Calculated properties

Calculations on Sc5Zr3 (Pmn21) with r²SCAN yield a max. atomic-sphere spin moment ms of 0.15 Bohr magnetons and an energy of the lowest competing magnetic order relative to the lowest altermagnetic order of -2.0 meV per magnetic atom.

Calculations on Pd₂RhS₄ (Imma) with r²SCAN yield a (ρλ)_max (worst transport axis) of 26.6 ×10⁻¹⁶ Ω m².

With r²SCAN, we obtain for AlIr₇ (Fm3̄m) an unscreened Drude plasma frequency ħω_p of 7.53 eV, a −ε′/ε″ (633 nm) of 0.50, a solar absorptance at zero transmittance of 24 %, a visible light transmittance of a 10 nm film of 13 % and a mean imaginary part of the interband dielectric function from 800 to 2500 nm of 60.

With r²SCAN, we obtain for CN₄O₂Rb (C2/c) an atomic volume of 14.2 Å^3/atom. Experimentally, CN4O2Rb (C2/c) has a volume of 13.92 Å³/atom (153 K, diffraction).

Calculations on AgF₆Fr₂Y (Fm3̄m) with r²SCAN yield a formation energy per atom of -3.19 eV atom⁻¹.

With r2SCAN+rVV10, we obtain for BiCLa₂Y (P4/mmm) a formation energy per atom of -0.65 eV atom⁻¹.

With r²SCAN, we obtain for LaMnOSb (P4/nmm) a zz component of the La electric-field-gradient tensor in its principal axis system of 11.5 ×10²¹ V/m², an EFG asymmetry (La) of 0.00, an absolute value of eQV_zz/h at the lanthanum nucleus of 57.1 MHz, a highest-frequency La NQR line of 12.2 MHz, a zz component of the Mn electric-field-gradient tensor in its principal axis system of 1.09 ×10²¹ V/m² and an EFG asymmetry (Mn) of 0.00.

Calculations on BeRbRhSe₃ (Cmcm) with r²SCAN yield a mean Bader basin volume V_Bader of Rb of 27.7 Å^3, a mean Bader basin volume V_Bader of Be of 2.3 Å^3, a mean Bader basin volume V_Bader of Rh of 15.7 Å^3 and a mean Bader basin volume V_Bader of Se of 31.3 Å^3.